First-principles data

Formula; Symmetry; System; Functional; Result; observed
cesium zinc aluminum sulfide (CsZn2AlS4); Ima2, orthorhombic; -; PBE; "volumetric mass density 2.93 g/cm^3; energy relative to competing phases 49 meV atom⁻¹; cohesive energy (E_coh) 3.36 eV/atom"; -
rubidium gold iodide (RbAuI2); I4/mcm, tetragonal; -; HSE06; E_f -0.92 eV/atom; -
gadolinium yttrium zirconium nitride (GdYZr3N5); Cm, monoclinic; -; r²SCAN; E_f -1.92 eV/atom; -
LiRh3 intermetallic; Imm2, orthorhombic; -; PBE; magnetization M 0.00 μB/atom; -
Ruddlesden–Popper Ti2Sr3O7; -; -; r²SCAN; "volumetric mass density 5.05 g/cm^3; energy relative to competing phases -2 meV atom⁻¹; cohesive energy (E_coh) 6.27 eV/atom"; -
AlCdGeN3; Cc, monoclinic; -; HSEsol; theoretical E_g 2.95 eV; -
scandium niobium nitride (ScNbN2); P63/mmc, hexagonal; start: HSE06; G0W0 from HSE06; "min. E_g^dir (G0W0, HSE06 start) 0.56 eV; minimum direct gap minus fundamental gap (G0W0 on HSE06) 0.00 eV"; -
lithium lead oxide (Li4PbO4); P-43m, cubic; -; HSE06; E_f -1.57 eV/atom; -
Cs5InTe4; I-4; -; HSE06; theoretical minimum direct energy gap 2.29 eV; -
Tl2GeTeO6; R3, rhombohedral; -; HSE06; theoretical minimum direct energy gap 3.29 eV; -
CaB2O4; P63, hexagonal; -; r²SCAN; theoretical minimum direct energy gap 6.53 eV; -
LiAlSi; F-43m; -; HSE06; theoretical E_g 0.47 eV; -
strontium calcium iron oxide (Sr2Ca2Fe4O11); C2, monoclinic; -; r2SCAN+U; average volume per atom 11.9 Å3/atom; -
ScMoIBr5; Pmma; -; r2SCAN+U+rVV10; average volume per atom 32.1 Å3/atom; -
silver scandium selenide (AgScSe2); P-3m1, trigonal; -; HSE06; magnetization M 0.00 μB/atom; -
Gd3N2Br3; P21/m, monoclinic; -; r2SCAN+rVV10; "maximum magnetic moment on an individual atom 6.88 Bohr magnetons; volume magnetization μ_0M 0.00 T; E(lowest non-FM order) − E(FM) -2 meV per magnetic atom"; -
potassium nickel antimonide (K2NiSb2); Cmcm, orthorhombic; -; mBJ; theoretical difference between the lowest direct gap and the fundamental band gap in mBJ 0.00 eV; -
Mg2CdSb2; P3m1; -; HSE06; theoretical minimum direct energy gap 1.24 eV; -
BaCO3; Fm-3m; -; HSE06; average volume per atom 25.0 Å3/atom; BaCO3 (Pnma): volume 15.19 Å³/atom (diffraction)
GaCu2Se2I; I-4m2, tetragonal; -; r2SCAN+rVV10; E_f -0.42 eV/atom; -
C3H3N3Cl4; C2; -; r²SCAN; average volume per atom 17.2 Å3/atom; -
Be3SiB2; I-42d, tetragonal; -; r²SCAN; magnetization M 0.00 μB/atom; -
rhenium aluminum silicide (ReAlSi); I4mm, tetragonal; -; PBE; theoretical E_g 0.23 eV; -
AlInSiS4; P-42c, tetragonal; -; r²SCAN; "volumetric mass density 2.80 g/cm^3; cohesive energy (E_coh) 4.12 eV/atom"; -